First-principles data

When K2H6SiO6 [R-3] is calculated with PBEsol, the bulk elastic modulus is 42 GPa.

When Ti2SiC [P4/mmm] is calculated with SevenNet-l3i5 (machine-learned potential), the bulk elastic modulus is 154 GPa.

When ScCoC2 [Amm2] is calculated with r2SCAN, the bulk elastic modulus is 193 GPa.

We ran SevenNet-0 (machine-learned potential) on NaAlSe2O8 [C2/m] and found that its bulk elastic modulus is 34 GPa.

Measurements on AgGaTe2 (I-42d) find a bulk modulus of 41.21 GPa (powder). When AgGaTe2 [I-42d] is calculated with PBEsol, the bulk elastic modulus is 49 GPa.

When Pt2Pd2Hg [Immm] is calculated with PBEsol, the bulk elastic modulus is 208 GPa.

We ran PBEsol on CuAgGa4As2S4 [C222] and found that its bulk elastic modulus is 74 GPa.

When HgBeZnTe3 [P3m1] is calculated with PET-MAD-S 1.6 (machine-learned potential), the bulk elastic modulus is 46 GPa.